{"compound": "Rh₇Zn", "space_group": "Fm-3m", "method": "GFN1-xTB (tight binding)", "bulk modulus [GPa]": 170}
{"compound": "Fe2CoGe", "space_group": "P4/mmm", "lab value": "Fe2CoGe (F-43m): saturation moment per atom = 1.35 μB (polycrystal, 5 K, SQUID magnetometry at 5 T)", "method": "HSE06", "magnetic moment [μB/atom]": 2.0}
{"compound": "Ag₂Cl₆KP", "space_group": "R3", "method": "HSE06+D3", "calculated smallest direct gap [eV]": 3.963}
{"compound": "Se₄SrY₂", "space_group": "P2/m", "method": "WC", "electron effective mass [m_e]": 0.39}
{"compound": "W4Ru2CoCu", "space_group": "Amm2", "method": "TM", "density of states within about 0.2 eV of the Fermi level [states/eV per atom]": 0.682}
{"compound": "AuCr₂Ni", "space_group": "P4/mmm", "method": "PBEsol+SOC", "magnetic moment [μB/atom]": 0.0}
{"compound": "Li4Sn2S5O", "space_group": "Cm", "method": "r2SCAN", "volume [Å³/atom]": 20}
{"compound": "AlCuTe₄Zn₂", "space_group": "Ama2", "method": "HSE06", "calculated band gap [eV]": 1.5}
{"compound": "Zr2CoAs2", "space_group": "P63/mmc", "method": "PBEsol", "remark": "without LO-TO splitting", "highest zone-center phonon [cm-1]": 317}
{"compound": "O₃SnSr", "space_group": "Imma", "system": "under uniaxial strain of +3.6% in the [010] direction, other dimensions fixed", "method": "r2SCAN", "energy relative to the unstrained cell [meV/atom]": 13.16, "uniaxial stress, positive in tension [GPa]": 8.689}
{"compound": "Co₂Mo₃V₄", "space_group": "P-3m1", "system": "under an applied pressure of 8 GPa", "method": "r2SCAN", "lattice constant a [Å]": 4.188, "lattice constant c [Å]": 7.636, "density [g/cm³]": 8.727, "mean distance to the nearest neighbour [Å]": 2.488, "mean distance from the Co site to its 14 nearest neighbours [Å]": 2.720}
{"compound": "Cu₂PbSb₂Sr", "space_group": "P-3m1", "method": "LDA", "bulk modulus [GPa]": 64}
{"compound": "CaPdSn", "space_group": "P21/c", "method": "AM05", "calculated band gap [eV]": 0.0}
{"compound": "MoTa₄Zr", "space_group": "Amm2", "system": "-3% (010) biaxial strain", "method": "WC", "calculated band gap [eV]": 0.0}
{"compound": "CaGaIrO₆Sr", "space_group": "Cm", "system": "uniaxially strained by +1% along [001]", "method": "HSE06", "largest spin moment on one atom [μB]": 1.235}
{"compound": "N₂Zn₃", "space_group": "R-3c", "method": "N12", "bulk modulus [GPa]": 149}